Computed values

crystal	space group	case	theory	remark	result	measured
HfTi2IrSi4	No. 6	+3% biaxial strain in (001), no Poisson relaxation	LAK	-	average DOS within approximately ±0.2 eV of the Fermi level 0.466 states/eV per atom	-
GeSi2O6	No. 21	(001) in-plane biaxial strain of -1.5%	DFT-r2SCAN	-	calculated smallest direct gap 5.296 eV	-
Ga2B2N3P	No. 25	-	DFT (LDA)	doubtful: it includes the strain energy of another functional's geometry	enthalpy of formation 0.00 eV per atom	-
SnSi5	No. 44	pressure: 2 GPa	HSE06@PBE	-	calculated E_gap 0.79 eV	-
SnAsBr	No. 156	-	r2SCAN+D3(BJ)	-	enthalpy of formation -0.32 eV per atom	-
ordered W0.5Mo0.5O3	No. 123	pressure: 12 GPa	DFT (LDA)	-	average DOS within approximately ±0.2 eV of the Fermi level 0.066 states/eV per atom	-
ordered W0.5Mo0.5S2	-	two-dimensional structure, isotropic in-plane strain of -1%	GFN1-xTB (tight binding)	-	strain energy Es 2.342 meV per atom; average in-plane stress (tensile positive) -1.276 N/m	-
MnFePt	Fmm2	on the lattice of MnFeNi	RPBE	-	total magnetic moment per atom 0.00 μB per atom	-
cubic Hf3N4	I-43d	-	RPBE	-	harmonic average of the effective mass of holes over crystal directions 0.506 m₀	-
Sn6S5Se	No. 164	-	DFT-PBEsol	-	density 5.464 g cm⁻³; average nearest-neighbor distance 2.882 angstrom; lattice parameter a 4.087 angstrom; c-axis length 19.99 angstrom; mean distance between the tin site and the 6 closest atoms 2.889 angstrom	-
BiSbSe3	-	two-dimensional structure	DFT-r2SCAN	doubtful	EA 5.02 eV	-
K3ZnH5	I4/mcm	-	HSE06@PBE	-	calculated smallest direct gap 4.852 eV	-
CsLiO	No. 63	-	DFT-PBEsol	-	wavenumber of the lowest-lying optical phonon at the Brillouin zone centre (negative if imaginary) 55.42 cm⁻¹; mean high-frequency relative permittivity 3.078	-
Ba3ZrHf2O9	No. 123	uniaxial [001] strain of +3%, laterally clamped	DFT (LDA)	-	average electron effective mass 0.49 m₀	-
LaNbO4	P-4m2	-	SevenNet-l3i5 (machine-learned potential)	-	cell volume per atom 12.9 Å³/atom	LaNbO4 (C2/c): volume = 13.95 Å³/atom (diffraction)
ordered Mg0.5Zn0.5O	No. 187	under uniaxial strain of -0.8% in the [0001] direction	DFT-PBEsol	without LO-TO splitting	highest Γ-point phonon frequency 500 cm⁻¹	-
MoNbCN	No. 123	-	PET-OMat-S (machine-learned potential)	-	elastic constant C44 67.09 GPa; νH 0.326; vL (polycrystal) 7.439 km/s; transverse sound velocity vt of the polycrystalline aggregate 3.780 km/s; Debye temperature from elastic wave velocities 571.9 K	-
ordered Sc2S1.5Se1.5	-	two-dimensional structure	DFT-HSE06	-	ionisation energy 7.09 eV	-
WTe2	-	two-dimensional structure, isotropic in-plane strain of -0.8%	PBE0@PBE	-	calculated smallest direct gap 2.540 eV	-
MgGeO2	No. 31	-	DFT-PBEsol	-	density 3.429 g cm⁻³; average nearest-neighbor distance 1.837 angstrom; lattice parameter a 3.311 angstrom; cell length b 7.326 angstrom; c-axis length 5.149 angstrom; mean distance between the germanium site and the 4 closest atoms 2.559 angstrom	-
TiWN2	No. 166	-	DFT-PBEsol	-	cell volume per atom 9.7 Å³/atom	-
PbS	-	sheet	DFT-r2SCAN	-	EA 2.54 eV	-
ZrRuN2	No. 123	same cell size and shape as ZrCrN2	DFT-r2SCAN	-	total magnetic moment per atom 0.11 μB per atom	-
Co2PtPd	No. 47	-	EAM (force field)	-	Voigt–Reuss–Hill shear modulus 66.18 GPa; Young's modulus E in the Hill approximation 180.6 GPa; νH 0.365; vL (polycrystal) 4.809 km/s; transverse sound velocity vt of the polycrystalline aggregate 2.220 km/s; Debye temperature from elastic wave velocities 316.9 K	-
ordered Hf0.5Ti0.5GeSi	No. 22	(001) in-plane biaxial strain of +1.2%	DFT-PBE	-	cell volume per atom 16.5 Å³/atom	-
FePd	R-3m	-	EAM (force field)	without LO-TO splitting	highest Γ-point phonon frequency 245 cm⁻¹	-
Sb2Te3	No. 166	(0001) in-plane biaxial strain of +1%	PET-OMat-S+D3(BJ) (machine-learned potential)	-	strain energy Es 0.650 meV per atom; avg. in-plane stress (+ = tension) 0.318 GPa	-
Bi2O2Se	R-3m	-	r2SCAN+D4	-	calculated E_gap 1.36 eV	-
SrBaDySbO6	No. 216	-	SevenNet-0 (machine-learned potential)	-	cell volume per atom 15.1 Å³/atom	-
layered Li2MnO3	-	-	MACE-MPA-0+D3(BJ) (machine-learned potential)	-	cell volume per atom 8.4 Å³/atom	volume = 8.24 Å³/atom (diffraction)
Re2O4Cl5	No. 1	-	r2SCAN+rVV10	-	cell volume per atom 21.3 Å³/atom	volume = 22.82 Å³/atom (diffraction)
Sr2FeAl3O8	P21	-	PBE+U	-	lattice parameter a 5.303 angstrom; cell length b 8.986 angstrom; c-axis length 8.585 angstrom; β angle of the conventional unit cell 93.90 deg	-